Simulation summary

Crystal	Symmetry	Case	Functional	Remark	Result	experiment
Mo₃Rh intermetallic	Pm-3n	under biaxial strain of +1.5% in the (110) plane, other dimensions fixed	r2SCAN	-	mean nearest-neighbor separation 2.573 Å; minimum first-shell coordination distance d_min of Rh 2.783 Å; distance from Rh to its farthest first-shell neighbor 2.810 Å	-
strontium nickel oxide (Sr₃Ni₂O₅)	Cmmm	-	r2SCAN	-	formation energy per atom -2.19 eV atom⁻¹	-
In₃AsS₃	Cm	-	HSE06	-	calculated direct band gap 1.331 eV	-
Rh₄Zr₄Sb₃As	P-43m	-	HSE06	-	mass per unit volume 8.425 g/cm3; mean nearest-neighbor separation 2.679 Å; lattice parameter a 6.213 Å; average distance from the Zr site to its 4 nearest neighbors 2.690 Å	-
CsCl-type yttrium antimonide	-	-	HSEsol	-	atomic volume 26.5 Å³ per atom	YSb (Fm-3m): volume = 29.28 Å³/atom (diffraction)
Zn3Mg2S4Se	I-4m2	-	r2SCAN	-	hole conductivity effective mass (directional harmonic mean) 0.531 m_e	-
Nb₁₁Ta intermetallic	Cmmm	-	MACE-MPA-0 (machine-learned potential)	doubtful: it relaxed to a cell whose proportions differ from the given one's by over 8%	atomic volume 18.3 Å³ per atom	-
Sr₂CN₂F₂	P-3m1	-	PET-MAD-S 1.6 (machine-learned potential)	-	Hill-averaged shear modulus G_H 14.60 GPa; E_Hill 40.92 GPa; stiffness matrix element C11 102.5 GPa; stiffness matrix element C12 43.20 GPa; stiffness matrix element C13 52.06 GPa; stiffness matrix element C33 127.1 GPa	-
HfTa2VO8	C222	at 6 GPa	r2SCAN	-	lattice parameter a 5.567 Å; lattice constant b 9.743 Å; length of lattice vector c 5.573 Å; mass per unit volume 7.902 g/cm3; mean nearest-neighbor separation 1.986 Å; minimum first-shell coordination distance d_min of O 1.957 Å	-
Ga₃In₃Sb₅As	Pm	-	HSEsol	-	calculated direct band gap 0.320 eV	-
ordered In₀.₅Al₀.₅S	R-3m	-	HSE06	-	calculated E_g 0.00 eV	-
lithium barium bismuth oxide (LiBa₄Bi₃O₁₂)	Im-3m	+2% [111] uniaxial strain	optB88-vdW	-	calculated E_g 0.64 eV	-
lead magnesium selenide (PbMgSe₂)	Cm	-	r2SCAN	-	formation energy per atom -1.01 eV atom⁻¹	-
Zn₂SbFe₃O₈	R-3m	-	rev-vdW-DF2	-	mean density of states in a window of roughly ±0.4 eV centred on E_F 0.496 states/eV per atom; spin polarization near E_F -81.79 %; highest spin moment of any atom 3.734 μB	-
Eu2STe	P4/mmm	-	PBEsol	-	mean density of states in a window of roughly ±0.2 eV centred on E_F 2.108 states/eV per atom; average v_F 0.581 10⁵ m/s; spin polarization near E_F 94.66 %; highest spin moment of any atom 6.582 μB	-
IrPtNi2Si5	Imm2	-	N12	-	formation energy per atom -0.47 eV atom⁻¹	-
Gd2ZnBi2	Ibam	-	PBE+U	-	formation energy per atom -0.49 eV atom⁻¹	-
BaSrNi2Rh4In8	P2/m	-	PBEsol	-	θ_D from the mean sound velocity 223.5 K	-
AlIn₄N₃P₂	Cm	-	PET-OMAD-S (machine-learned potential)	-	lowest zone-center optical phonon frequency (negative if imaginary) 53.66 cm-1	-
Pb2ZnO3	P-3m1	-	sX-LDA	-	calculated direct band gap 0.909 eV; hole conductivity effective mass (directional harmonic mean) 0.309 m_e	-
Cs4RbKAs2	P-6m2	-	PET-MAD-S 1.6 (machine-learned potential)	-	stiffness matrix element C44 5.93 GPa; Poisson's ratio (Hill) 0.293; v_L (polycrystal) 2.309 km/s; transverse sound velocity v_t of the polycrystalline aggregate 1.250 km/s; θ_D from the mean sound velocity 116.5 K	-
NaHg2GaSe3S	Cm	on the lattice of AgHg2GaSe3S	r2SCAN	-	mean nearest-neighbor separation 2.442 Å; average distance from the Na site to its 4 nearest neighbors 2.724 Å	-
WRu₃ intermetallic	Pm-3m	-	r2SCAN	-	mean density of states in a window of roughly ±0.2 eV centred on E_F 0.850 states/eV per atom; average v_F 5.121 10⁵ m/s	-
LuCsCl₂Br₂	R3m	-	MACE-MPA-0 (machine-learned potential)	-	lowest zone-center optical phonon frequency (negative if imaginary) 26.99 cm-1	-